Simulation summary

As measured, unstrained InP (F-43m) has a volume of 25.27 Å³/atom (diffraction). We ran PET-OMat-S+D3(BJ) (machine-learned potential) on indium(III) phosphide (+1% biaxial strain parallel to (001)) and found that its volume per atom is 25.8 A^3/atom.
We ran PBEsol on Fe4Ni (Fmmm) (+2% biaxial strain parallel to (001)) and found that its volume per atom is 11.1 A^3/atom.